{"compound": "FeSi-type CrSi", "method": "r2SCAN+D3", "formation energy [eV per atom]": -0.22, "experiment": "formation enthalpy = -60.41 kJ/mol (298.15 K)"}
{"compound": "IrSn2", "space_group": "Fm-3m, #225", "method": "PBEsol", "lattice constant a [Å]": 6.347, "experiment": "a = 6.338 Å (fluorite type)"}
{"compound": "rhombohedral Bi", "space_group": "R-3m", "method": "PBE+D3", "bulk modulus [GPa]": 40, "experiment": "bulk modulus = 32.6 GPa"}
{"compound": "rock-salt KCl", "space_group": "Fm-3m", "method": "LAK", "remark": "without LO-TO splitting", "highest zone-center phonon frequency [cm⁻¹]": 162, "experiment": "highest zone-centre phonon = 145.4 cm⁻¹"}
{"compound": "AuTeI", "space_group": "P21/c, #14", "method": "BLYP", "remark": "it relaxed far from the starting structure", "formation energy [eV per atom]": -0.19}
{"compound": "vacancy-ordered double perovskite Cs2TeI6", "method": "r²SCAN", "cohesive energy [eV per atom]": 2.19}
{"compound": "orthorhombic CsPbBr3", "space_group": "Pnma", "method": "r2SCAN0", "formation energy [eV per atom]": -1.55}
{"compound": "pyrite-type OsSe2", "method": "PBEsol", "volume [Å³ per atom]": 17.4, "experiment": "volume = 17.52 Å³/atom (diffraction)"}
{"compound": "cubic double perovskite Ba2MgWO6", "method": "r2SCAN+rVV10", "formation energy [eV per atom]": -3.08}
{"compound": "antifluorite Li2O", "method": "HSEsol", "isotropic shear modulus [GPa]": 77.9, "isotropic Young's modulus [GPa]": 182, "isotropic Poisson's ratio": 0.168, "elastic constant C11 [GPa]": 226, "elastic constant C12 [GPa]": 24.1, "elastic constant C13 [GPa]": 24.1, "experiment": "Young's modulus = 140 GPa (ceramic), C11 = 202 GPa (300 K, inelastic neutron scattering), C12 = 21.5 GPa (300 K, inelastic neutron scattering)"}
{"compound": "cubic SrF2", "space_group": "Fm-3m", "method": "rev-vdW-DF2", "isotropic shear modulus [GPa]": 34.1, "isotropic Young's modulus [GPa]": 88.1, "isotropic Poisson's ratio": 0.292, "elastic constant C11 [GPa]": 122, "elastic constant C12 [GPa]": 44.8, "elastic constant C13 [GPa]": 44.8, "experiment": "shear modulus = 35 GPa (cubic, 293 K, polycrystal average from single-crystal data), Young's modulus = 88 GPa (298 K), Poisson's ratio = 0.29 (cubic, 293 K, polycrystal average from single-crystal data), C11 = 124 GPa (cubic, single crystal, 298 K), C12 = 43 GPa (single crystal)"}
{"compound": "inverse spinel MgFe2O4", "space_group": "Imma, #74", "method": "r2SCAN+D4", "net magnetic moment [μB per atom]": 0.00, "experiment": "MgFe2O4 (spinel, Fd-3m): saturation moment per atom = 0.157 μB (extrapolated to 0 K)"}
{"compound": "Nd10OSe14", "space_group": "I41/acd, #142", "method": "AM05", "volume [Å³ per atom]": 24.8, "experiment": "volume = 25.10 Å³/atom (293 K, diffraction)"}
{"compound": "anti-ReO3 Cu3N", "method": "r2SCAN+rVV10", "remark": "the highest polar mode's", "TO phonon at Γ [cm⁻¹]": 680}
{"compound": "monoclinic Li2ZrO3", "space_group": "C2/c", "method": "rev-vdW-DF2", "volume [Å³ per atom]": 10.2}
{"compound": "cubic GaAs", "system": "on the r2SCAN structure", "method": "AFQMC, under hydrostatic pressure", "remark": "in a supercell of 8 atoms, carried to the infinite crystal by the RPA", "bulk modulus [GPa]": 86, "experiment": "bulk modulus = 74.8 GPa (zincblende)"}
{"compound": "LiYF4", "space_group": "I41/a", "method": "vdW-DF-cx", "lattice constant a [Å]": 5.194, "lattice constant c [Å]": 10.721, "experiment": "a = 5.175, c = 10.74 Å (scheelite type)"}
{"compound": "tetragonal AgGaS2", "method": "r2SCAN, harmonic", "remark": "without LO-TO splitting", "highest zone-center phonon frequency [cm⁻¹]": 359, "experiment": "highest zone-centre phonon = 368 cm⁻¹ (a transverse E mode)"}
{"compound": "perovskite KCuF3", "space_group": "I4/mcm, #140", "method": "PBE", "highest phonon at Γ with LO-TO splitting [cm⁻¹]": 476}
{"compound": "Rb2AgVS4", "space_group": "Fddd, #70", "method": "r2SCANh", "calculated least direct gap [eV]": 2.39}
{"compound": "alpha-Co2Si", "method": "vdW-DF-cx", "net magnetic moment [μB per atom]": 0.14}
{"compound": "CsCu2I3", "space_group": "Cmcm, #63", "method": "AM05", "formation energy [eV per atom]": -0.59}
{"compound": "defect chalcopyrite HgGa2S4", "method": "r²SCAN", "volume [Å³ per atom]": 22.9, "experiment": "volume = 22.21 Å³/atom (diffraction)"}
{"compound": "Heusler Ni2VSn", "space_group": "Fm-3m, #225", "method": "r2SCAN+D3", "formation energy [eV per atom]": -0.15}
{"compound": "LiCaAlF6", "space_group": "P-31c", "method": "BLYP", "lattice constant a [Å]": 5.105, "lattice constant c [Å]": 9.809, "experiment": "a = 5.008, c = 9.643 Å"}
{"compound": "half-Heusler TiPtSn", "space_group": "F-43m, #216", "method": "B3LYP", "lattice constant a [Å]": 6.244, "experiment": "a = 6.16 Å (diffraction)"}
{"compound": "spinel FeCr2O4", "method": "revPBE+D3", "remark": "D3 may have made this false", "elastic constant C33 [GPa]": 232, "elastic constant C44 [GPa]": 71.3, "elastic constant C66 [GPa]": 71.3, "experiment": "C44 = 116.7 GPa (chromite, single crystal, 298 K)"}
{"compound": "A15 V3Ge", "space_group": "Pm-3n, #223", "method": "MACE-MPA-0 (a learned potential that was trained on PBE), at its own relaxed structure and not DFT's", "formation energy [eV per atom]": -0.33, "experiment": "formation enthalpy = -141.2 kJ/mol (cubic, 298 K)"}
{"compound": "cubic pyrochlore AgSbO3", "method": "HSE06", "calculated band gap [eV]": 2.15, "experiment": "band gap = 2.3 eV (powder, spectroscopic ellipsometry)"}
{"compound": "chalcopyrite LiGaTe2", "space_group": "I-42d, #122", "system": "on the r2SCAN+rVV10 structure", "method": "G0W0 and the Wannier-Mott model, for the lowest exciton, which may be dark or indirect", "remark": "estimated for the indirect exciton, with the direct one at 3.00 eV, and with the binding by the Wannier–Mott model", "calculated optical gap [eV]": 2.91, "experiment": "band gap = 2.41 eV (chalcopyrite, single crystal, 298 K)"}
{"compound": "NaInO2", "space_group": "R-3m", "method": "HSE06", "calculated least direct gap [eV]": 3.67, "experiment": "optical gap = 3.85 eV (from a Tauc plot, at an unstated temperature, by diffuse reflectance, on a powder)"}
{"compound": "cubic TiC", "method": "PBEsol", "volume [Å³ per atom]": 9.9, "experiment": "volume = 10.13 Å³/atom (diffraction)"}